- brucite-type H2CdO2, Vac_H^0 defect, 30-atom cell, from the pure elements: MACE-MPA-0+D3(BJ) (machine-learned potential) energy of formation 2.3 eV
- Al2CuMg (space group Cmcm, #63), (001) facet, 14.2 Å film: DFT-PBEsol calculated band-gap energy 0.0 eV
- NiCoB (space group Ima2, #46): DFT-PBEsol mean density of states in a window of roughly ±0.2 eV centred on EF 1.001 states/eV per atom, electron spin polarization in an energy window around EF -26.19 %, highest spin moment of any atom 0.274 μ_B
- NbLiO3 (space group C2/c, #15): SCAN (remark: doubtful: it includes the strain energy of another functional's geometry) ΔHf -2.7 eV atom⁻¹; vs measured: NbLiO3 (rhombohedral, R3c): formation enthalpy -1342 kJ/mol (powder, 298 K, oxide melt solution calorimetry with thermochemical cycle)
- Mo3S4Te2 (space group Cm, #8): MACE-MPA-0+D3(BJ) (machine-learned potential) G_VRH 38.31 GPa, Hill Young's modulus EH 96.01 GPa, isotropic Poisson ratio (VRH) 0.253
- C54-TiSi2, (001) facet, 8.5 Å film: DFT-PBEsol surface energy σ 2.2 J/m2
- PdNi2 (space group P-3m1), neutral Ni-on-Pd antisite, 27-atom cell, Pd-rich: DFT-PBE energy of formation -0.2 eV
- HfTiTa2Si8 (space group Cm): DFT (r2SCAN) average distance between Ti and its 10 nearest neighbours 2.674 Å, average distance between Hf and its 10 nearest neighbours 2.748 Å
- InAlO3 (space group P63/mmc, #194), (10-10) facet, 5.7 Å film: DFT (r2SCAN) VBM depth below vacuum 6.2 eV
- SnZrS4 (space group C2/m, #12), sheet, 1 layer: MACE-MPA-0 (machine-learned potential) (remark: doubtful: it includes the strain energy of another functional's geometry) ΔHf -0.9 eV atom⁻¹
- ordered Mg0.5Cd0.5F2 (space group Cmmm, #65): PET-MAD-S 1.6 (machine-learned potential) ΔHf -3.1 eV atom⁻¹
- Ti2Li4SiGeO10 (space group P-4m2, #115): DFT-PBEsol electron effective mass m* 2.14 m0
- GaAlIn3As5 (space group Cm, #8): PET-OMAD-S+D3(BJ) (machine-learned potential) atomic volume 25 Å³/atom
- AlGaInAs3 (space group Imm2, #44), (100) facet, 4.1 Å film: PBEsol+D3 EA 3.8 eV
- AlNbTiC (space group P-6m2, #187), (11-20) facet, 4.6 Å film: DFT-PBEsol calculated band-gap energy 0.0 eV
- Cu2Co (space group C2/m, #12), (110) facet, 9.4 Å film: EAM (force field) surface energy σ 2.0 J/m2